Computed values

At the LAK level, ScTiAuGa in P4mm, No. 99 shows a mean atomic volume of 18.2 A^3/atom. At the PET-OMAD-S (machine-learned potential) level, WMoRu3Ir3 in Amm2, No. 38 shows a mean atomic volume of 14.0 A^3/atom. At the DFT (r2SCAN) level, Cs2LiAuF6 in I4/mmm, No. 139 shows a mean atomic volume of 17.5 A^3/atom. At the hybrid DFT (HSE06) level, CrB-type calcium monosilicide (uniaxial strain ε = -3% along [100]) shows a mean atomic volume of 23.3 A^3/atom. In the lab, unstrained CaSi (Cmcm) shows a volume of 24.22 Å³/atom (diffraction). At the MS-PBEl level, molybdenum mononitride in P63/mmc, No. 194 (-2.4% (11-20) biaxial strain) shows a mean atomic volume of 9.7 A^3/atom. In experiments on unstrained MoN (P63mc), the volume is 10.01 Å³/atom (diffraction). At the DFT (PBEsol) level, Rb2K3AgO2Te in Pmm2 shows a mean atomic volume of 30.8 A^3/atom. According to HSE06+D3, Pb2CdI6 in P-31m has a mean atomic volume of 42.1 A^3/atom. According to HSE12s, wolframite indium tantalate in P2/c, No. 13 (+0.5% (001) biaxial strain) has a mean atomic volume of 12.0 A^3/atom. Experimentally, unstrained InTaO4 (P2/c) has a volume of 11.98 Å³/atom (diffraction). According to HSEsol, Mg3Y6Al2In in Immm, No. 71 has a mean atomic volume of 24.7 A^3/atom. According to rVV10, TiSe2 in P63mc (-0.8% biaxial strain in the (0001) plane) has a mean atomic volume of 22.6 A^3/atom. In experiments on unstrained TiSe2 (P-3m1), the volume is 21.60 Å³/atom (diffraction). According to MS1, Nb2V3Fe in R-3m (+1.5% biaxial strain in the (0001) plane) has a mean atomic volume of 14.6 A^3/atom. At the DFT (r2SCAN) level, YZn2SbO6 in R3, No. 146 shows a mean atomic volume of 11.9 A^3/atom. At the hybrid DFT (HSE06) level, WCo in Pmma, No. 51 (+0.75% (001) biaxial strain) shows a mean atomic volume of 12.8 A^3/atom. At the HSE06+D3(BJ) level, Ge3SeS5 in R3, No. 146 shows a mean atomic volume of 19.2 A^3/atom. According to LAK, Ta2Nb3VN6 in P-6m2 has a mean atomic volume of 10.8 A^3/atom. At the DFT (PBEsol) level, Zr2Zn3Ge in Pmm2, No. 25 shows a mean atomic volume of 16.6 A^3/atom. At the DFT (r2SCAN) level, InGa2P2As in I-4m2, No. 119 (at 6 gigapascals) shows a mean atomic volume of 21.3 A^3/atom. At the PET-OMat-S (machine-learned potential) level, MnCoZn4 in P4/mmm, No. 123 (uniaxial strain ε = -3% along [100]) shows a mean atomic volume of 13.3 A^3/atom. According to r2SCAN+rVV10, SrNi2Zn2 in Fmmm, No. 69 has a mean atomic volume of 17.1 A^3/atom. According to Tersoff (force field), GeSi5 in I-4m2 (at 3 GPa) has a mean atomic volume of 19.8 A^3/atom. According to mBEEF, Cd2Be2S3Se in Amm2, No. 38 has a mean atomic volume of 20.2 A^3/atom. At the DFT (PBEsol) level, KCP in Cc, No. 9 shows a mean atomic volume of 30.6 A^3/atom. According to DFT (PBEsol), Mg2SeTe in R-3m (+1% uniaxial strain along [1-100]) has a mean atomic volume of 23.1 A^3/atom. At the HSE06+D3(BJ) level, ordered Zr0.5Ti0.5Te2 in P2/m, No. 10 (+2.4% (100) biaxial strain) shows a mean atomic volume of 27.0 A^3/atom.